Calculated properties

Cd2MgS3 [P63mc] was studied in HSE06, where its calculated lowest direct bandgap equals 2.713 eV.
Within HISS, SnPb2Se2Te [P-3m1] (+3% biaxial strain parallel to (10-10)) is found to have a calculated lowest direct bandgap of 0.697 eV, a strain energy per atom of 14.00 meV atom⁻¹ and an average in-plane normal stress (+ tensile, − compressive) of 2.417 GPa.
Within HSE06, the cesium yttrium thallium sulfide CsY2TlS4 [P-6m2] (cell parameters taken from CsY2TlSe4) is found to have a calculated lowest direct bandgap of 3.318 eV.
the sodium tin bromide NaSnBr3 [Cmc21] was studied in M08-HX, where its calculated lowest direct bandgap equals 5.191 eV.
ordered AlP0.5Sb0.5 [Cm] (cell parameters taken from Ga2PSb) was studied in evGW0@r²SCAN, where its calculated lowest direct bandgap equals 1.745 eV.
Zn4SSe3 [Cm] was studied in PBE0+SOC, where its calculated lowest direct bandgap equals 2.997 eV.
Within HSE06, gamma-WO3 (remark: doubtful: this method may have relaxed the cell to another structure than the given one) is found to have a calculated lowest direct bandgap of 2.857 eV. Experiment gives it a smallest direct gap of 3.5 eV (direct optical gap, photoelectrochemical).
Within revM11, the silver mercury indium telluride AgHg2InTe4 [I-42m] is found to have a calculated lowest direct bandgap of 4.047 eV.
Ag2GeTe2S [Cmc21] (at 3 GPa) was studied in mBJ, where its calculated lowest direct bandgap equals 0.843 eV.
Within HSE06, GaIn4As3P2 [R3m] (at 2 GPa) is found to have a calculated lowest direct bandgap of 0.671 eV.
the calcium vanadium oxide Ca3V2O8 [C2/m] was studied in PBEsol, where its calculated lowest direct bandgap equals 3.587 eV. In experiments on Ca3V2O8 (R3c), the optical gap is 3.5 eV (fundamental absorption boundary, optical absorption).
LaSrNS [R3m] was studied in HSE06, where its calculated lowest direct bandgap equals 2.635 eV.
Within r²SCANh, ordered Sr0.5Ca0.5Sc2O4 [F-43m] is found to have a calculated lowest direct bandgap of 5.475 eV.
Within LDA, InSbSSe2 [P3m1] is found to have a calculated lowest direct bandgap of 0.258 eV.
AgAlTe2 [I-42d] (+1.6% biaxial strain in the (110) plane) was studied in LDA, where its calculated lowest direct bandgap equals 0.893 eV. In the lab, unstrained AgAlTe2 (I-42d) shows a band gap of 2.27 eV.
antiperovskite Sr3NSb [Pm-3m] (-1% biaxial strain in the (001) plane) was studied in HSE06, where its calculated lowest direct bandgap equals 0.896 eV. In experiments on unstrained Sr3NSb (Pm-3m), the band gap is 1.15 eV (powder, diffuse reflectance).